Compound  Space group  Case  Theory  Remark  Ionization potential [eV]  lab value
Li₂PbF₆(112̄0)  P3̄1m  d_slab = 5.0 Å  DFT (LDA)  -  8.8  -
KInGe2O6  C2/c  (001) surface, 5.4 Å film  DFT (LDA)  -  6.1  -
ZnTe  F-43m  (110) surface, 4.3 Å film  optB86b-vdW  -  5.5  ionisation energy = 5.76 eV ((110) face)
HfTe  -  (11-20) film, roughly 7 Å in thickness, outermost Te sites occupied by Se  DFT-HSE06  doubtful: this k-mesh is coarse for a metal  3.6  -
RbZnP(112̄0)  P6̄m2  d_slab = 10.1 Å  DFT-HSE06  -  3.7  -
RaSnF₆(112̄0)  R3̄  d_slab = 11.3 Å  HISS+SOC  -  11.7  -
Pb₂OF₂(100)  P4₂/nmc  d_slab = 12.3 Å  r²SCAN+rVV10  -  6.6  -
ZnAs2  P21/c  (001) surface, 11.7 Å film  optB88-vdW  -  5.2  -
Bi₂Sb₄Se₄Te₅  Cm  sheet, 2-layer stack  DFT-r2SCAN  doubtful  4.8  -
As2O3  -  Ge substituting for As (site 2 of 2) in a sheet, 1 in 8  DFT-PBEsol  doubtful  5.7  -
In₄AlPSb₄(100)  Imm2  d_slab = 8.9 Å  DFT-PBEsol  -  4.8  -
CaPb₂O₂Cl₂  -  substitutional Sb on the Pb site in a sheet, on 1 of 10 sublattice sites  DFT (LDA)  doubtful  4.4  -
In3PAs2  I-4m2  (100) surface, 6.4 Å film  DFT-HSE06  -  5.4  -
AuGaS₂(010)  Cc  d_slab = 8.4 Å  DFT-HSE06  -  6.4  -
HfSn2Se6  R-3  sheet, 2 layers  rVV10  -  6.2  -
Li₂RaSnSe₄(100)  I4̄2m  d_slab = 7.1 Å  DFT-r2SCAN  -  6.1  -
W₂Mo₃S₉Se  Cm  sheet, 2-layer stack  DFT-r2SCAN  doubtful  5.4  -
ScAgSe2  P-3m1  (10-10) surface, 6.7 Å film  DFT-PBEsol  -  5.4  -
Sc₂S₂Te(010)  Immm  d_slab = 5.1 Å  DFT-r2SCAN  -  5.9  -
Cd₂ZnTe₃(010)  Cc  d_slab = 6.7 Å  r²SCAN+D3(BJ)-ATM  -  5.5  -
clinopyroxene CoGeO₃(001)  -  d_slab = 9.9 Å  DFT-PBEsol  -  5.5  -
YAgSSe(001)  P2₁  d_slab = 13.0 Å  N12-SX  -  6.4  -
Ga₃AlP₃Sb(112̄0)  R3m  d_slab = 4.0 Å  sX-LDA  -  5.9  -
KNaTl₂O₂(010)  Cm  d_slab = 7.1 Å  DFT (LDA)  -  4.1  -